AM05 predicts that a (11-20) slab of Ru<sub>2</sub>Ni (P-3m1, trigonal) (5.3 Å thick film) has an E<sub>surf</sub> of 3.16 J m⁻². PET-MAD-S 1.6+D3(BJ) (machine-learned potential) gives Bi<sub>2</sub>Te<sub>3</sub> (R-3m, rhombohedral) a V/N of 35.0 Å³/atom. When it is measured, the volume is 33.95 Å³/atom (diffraction). r²SCAN predicts that β-NaS has an a-axis length of 4.443 Å and a c-axis length of 10.18 Å. Experiment gives it a = 4.494, c = 10.228 Å (β, Li2O2 type, X-ray diffraction). HSE06 predicts that an Au-on-Al substitution in 3R-CuAlO<sub>2</sub> (substituted fraction x = 1/7) (remark: doubtful) has a calculated widest band gap in the vicinity of the Fermi level of 1.715 eV. SevenNet-0 (machine-learned potential) predicts that V<sub>4</sub>Fe<sub>4</sub>BiSb<sub>3</sub> (P-43m, cubic) has a bulk modulus of 113 GPa. GGA-PBE gives a (100) slab of ordered Cs<sub>0.5</sub>Li<sub>0.5</sub>Br (P4/nmm, tetragonal) (10.5 Å thick film) an E<sub>surf</sub> of 0.14 J m⁻². GGA-PBE gives Zr<sub>2</sub>AsP<sub>3</sub>S<sub>12</sub> (Pm, monoclinic) a mean high-frequency relative permittivity of 6.349 and a static refractive index n(0) averaged over directions of 2.520. PET-MAD-S 1.6 (machine-learned potential) predicts that ordered HgS<sub>0.5</sub>Se<sub>0.5</sub> (P6<sub>3</sub>mc, hexagonal) has a minimum optical phonon frequency ω<sub>min</sub> at the Γ point (imaginary modes negative) of 18.62 cm^-1. GGA-PBEsol gives a (100) slab of ZrTiCoSi<sub>2</sub> (I-4m2, tetragonal) (5.6 Å thick film) a degree of spin polarisation around E<sub>F</sub> of -9.22 %. rev-vdW-DF2 gives a two-dimensional (2D) nanosheet of ScGe<sub>2</sub>SbSe<sub>5</sub> (P3m1, trigonal) (1 monolayer) a hole eff. mass (directional harmonic avg.) of 0.307 m_e. GGA-PBEsol gives Ca substituting for La in Sr2LaRuO6 (R-3) (1 in 4) (remark: not the ground state) a calculated energy separation between the highest filled and lowest empty states of 0.000 eV. GGA-PBEsol gives fcc Rh an electronic density of states near the Fermi level (within about 0.4 eV) of 1.341 states/eV per atom.